Computed values

According to PET-OMat-S (machine-learned potential), Fe3PtPd2 (P4/mmm) has a K0 of 154 GPa.

At the MACE-MPA-0 (machine-learned potential) level, orthorhombic Y2FeCo3B4 (C222) shows a K0 of 147 GPa.

At the MACE-MPA-0 (machine-learned potential) level, D03 Mg3Pr (remark: not the ground state) shows a K0 of 39 GPa.

According to PET-OMat-S (machine-learned potential), AuGaTe2 (P3m1) has a K0 of 41 GPa.

According to PET-OMat-S (machine-learned potential), ilmenite-type LiNbO3 has a K0 of 79 GPa. When LiNbO3 (R3c) is measured, the bulk modulus is 112 GPa.

At the MEAM (force field) level, monoclinic MnFe2Co (P2/m) shows a K0 of 181 GPa.

According to PET-OMat-S (machine-learned potential), orthorhombic LiBC5 (Amm2) has a K0 of 129 GPa.

At the SevenNet-l3i5 (machine-learned potential) level, rhombohedral Al2CTe (R3m) shows a K0 of 66 GPa.

According to SevenNet-0 (machine-learned potential), Rb2Bi2Al2O7 (P-3m1) has a K0 of 36 GPa.

According to rigid-ion Morse (force field), Li8SiGeO8 (Amm2) has a K0 of 115 GPa.

According to PET-OMat-S (machine-learned potential), monoclinic Pd3IrPt2Ge3 (Pm) has a K0 of 170 GPa.

At the PET-OMat-S (machine-learned potential) level, orthorhombic ordered In0.25Al0.625Ga0.125As (Imm2) shows a K0 of 61 GPa.

According to PET-OMat-S (machine-learned potential), monoclinic ordered Ga0.5Al1.5BAs3 (Cm) has a K0 of 79 GPa.

According to Stillinger-Weber (force field), trigonal Cd12S9Te2Se (P31m) has a K0 of 57 GPa.

According to SevenNet-l3i5 (machine-learned potential), monoclinic PtNi5 (C2/m) has a K0 of 210 GPa.

At the DFT (PBE) level, zinc-blende GaSb (F-43m) shows a K0 of 45 GPa. In the lab, it shows a bulk modulus of 57 GPa.

According to SevenNet-0 (machine-learned potential), monoclinic VMoH (Cm) has a K0 of 242 GPa.

According to PET-OMAD-S+D3(BJ) (machine-learned potential), trigonal Cd2HgZn3Se3Te3 (P31m) has a K0 of 52 GPa.

According to DFT-LDA, BiSbSe3 (R3m) has a K0 of 48 GPa.

At the GFN1-xTB (tight binding) level, trigonal In9AlGa2N12 (P31m) shows a K0 of 81 GPa.

At the MACE-MPA-0 (machine-learned potential) level, rhombohedral ordered Ga0.5In0.5ScO3 (R3) shows a K0 of 166 GPa.